* monoclinic FrFeF3 [C2/c, #15]: r2SCAN+U mean atomic volume 19.3 Å3/atom
* tetragonal EuNi5InAs2 [P4/mmm, #123]: GGA-PBE mean atomic volume 15.5 Å3/atom
* hexagonal Cs4S [P6_3/mmc, #194]: GGA-PBE mean atomic volume 90.5 Å3/atom
* cubic KTlCl2 [Fd-3m, #227]: r2SCAN+rVV10 mean atomic volume 31.3 Å3/atom
* Os2OCl8 [P-1]: r2SCAN+rVV10 mean atomic volume 23.0 Å3/atom
* orthorhombic Na2PbS2 [Pbcn, #60]: r²SCAN mean atomic volume 25.3 Å3/atom
* HfAuAl [F-43m]: r2SCAN+rVV10 mean atomic volume 20.2 Å3/atom
* cubic HfNbF6 [Fm-3m, #225]: r²SCAN mean atomic volume 18.6 Å3/atom
* orthorhombic CsPO3 (cesium metaphosphate) [Pnma, #62]: r²SCAN mean atomic volume 19.8 Å3/atom
* β-bismuth(III) oxide: GGA-PBE mean atomic volume 18.8 Å3/atom [experiment: volume 16.91 Å³/atom (diffraction)]
* tetragonal Pd5CdSe [P4/mmm, #123]: r²SCAN mean atomic volume 16.4 Å3/atom
* monoclinic Y2AlCrO6 [P2_1/c, #14]: r2SCAN+U mean atomic volume 10.6 Å3/atom
* orthorhombic UMoB4 [Cmmm, #65]: GGA-PBEsol mean atomic volume 10.2 Å3/atom
* CdZnNCl [Pnma]: r²SCAN mean atomic volume 20.0 Å3/atom
* rhombohedral CsCuF6 [R-3, #148]: r²SCAN mean atomic volume 16.4 Å3/atom
* triclinic Os3C4O4I8 [P-1, #2]: r2SCAN+rVV10 mean atomic volume 26.7 Å3/atom
* TiPtZn2 [F-43m]: r²SCAN mean atomic volume 14.5 Å3/atom
* tetragonal Ca2Eu2Sb2O [I4/mmm, #139]: r2SCAN+rVV10 mean atomic volume 26.4 Å3/atom
* Re2Be3Si [P63/mmc]: r²SCAN mean atomic volume 10.4 Å3/atom
* orthorhombic LuVF6 [Imma, #74]: r2SCAN+U mean atomic volume 20.6 Å3/atom
* monoclinic UWO4 [P2/c, #13]: r²SCAN mean atomic volume 12.8 Å3/atom
* hexagonal ZrNi3B2 [P-62m, #189]: GGA-PBE mean atomic volume 10.8 Å3/atom
* orthorhombic SrMgAu [Pnma, #62]: GGA-PBE mean atomic volume 26.8 Å3/atom
* monoclinic LiLa2IrO6 [P2_1/c, #14]: r²SCAN mean atomic volume 12.3 Å3/atom [experiment: volume 12.29 Å³/atom (diffraction)]